First-principles data

compound; space group; system; method; remark; calculated electronic band gap [eV]; experiment
Cd2SeTe; #12; -; rev-vdW-DF2; -; 0.00; -
Li2NbO6Ta; #146; -; GLLB-SC; -; 6.05; -
Si5Sn; #119; -3.6% uniaxial strain along [100]; SCAN; doubtful: so small a gap may close between the k-points; 0.08; -
CKNSe; #57; -; HSE06@PBE; -; 4.71; -
Cr3N4Ta3W2; #99; -; GGA-PBEsol; -; 0.00; -
As2MoP2W; #8; -1% biaxial strain in the (100) plane; GGA-PBEsol; -; 0.00; -
CdTe2Zn; #156; -; GGA-PBE; -; 0.66; -
BP; P-6m2; -; HSE06@PBE; -; 1.05; BP (F-43m): band gap 2.1 eV
fcc Sr; -; -; WC; -; 0.00; band gap 0 eV (fcc, a metal, no gap)
8H-CSi; -; +0.75% uniaxial strain along [11-20]; GFN1-xTB (tight binding); -; 2.12; unstrained CSi (8H, P63mc): band gap 2.86 eV (indirect, exciton gap)
Al3GaIn2P6; #8; +2% uniaxial strain along [010]; HSE06@PBE; -; 2.09; -
HgI4Zn; #115; -; LDA; -; 1.61; -
delafossite CuInO2; #166; -; HSE; -; 1.50; -
GaNbO4; #65; -; MS2; -; 1.86; -
GaInTe2; #186; -; PBE+D3(BJ); doubtful: the gap is so narrow that the bands may be crossed or inverted; 0.05; -
RbNaH2O2; Pm; -3% uniaxial strain along [001]; HSE06@PBE; -; 4.37; -
In2GaAlO6; P-6m2; -; HSE06@PBE; -; 3.72; -
MgO2Zn; #166; -; HSE06@PBE; -; 4.49; MgO2Zn (alloy, P63mc): band gap 4.5 eV (film)
HgMgO4Zn2; #156; +4.5% shear strain between [0001] and [1-100]; r²SCAN; -; 0.25; -
WMo3S8; P-6m2; -; rSCAN; -; 0.88; -
Lu2O7Zr2; #227; on the lattice of Sc2Zr2O7; RPBE; -; 2.26; -
GeO6Ti2; #21; -; r²SCAN; -; 4.08; -
S2Zr; #225; -; HSE; -; 0.60; S2Zr (P-3m1): band gap 1.78 eV (single crystal, optical absorption)
Bi2Sr2Zn; #72; -; RPBE; -; 0.00; -
AlF3; Pm-3m; started as Pm-3m; GGA-PBE; -; 7.41; AlF3 (R-3c): band gap 11.0 eV (approximate value)
ZrHfSi4; C2/m; -; WC; -; 0.00; -
O4TaY; #115; -; GW (G0W0 from PBE); -; 3.81; O4TaY (phase not stated): optical gap 5.0 eV (luminescence excitation spectrum)
S2Se2TaW; #187; +3% biaxial strain in the (0001) plane; r2SCAN+D3(BJ); -; 0.00; -
ILiO4; #88; -; GW (G0W0 from PBE); -; 3.54; -
β-N4Si3; -; at 5 GPa; GGA-PBE; -; 4.26; N4Si3 (amorphous) at ambient pressure: band gap 5.0 eV (approximate value)
Al2NP; #156; -1.2% biaxial strain in the (10-10) plane; GGA-PBEsol; -; 0.00; -
PdAuPb4; I422; -; GGA-PBE; -; 0.00; -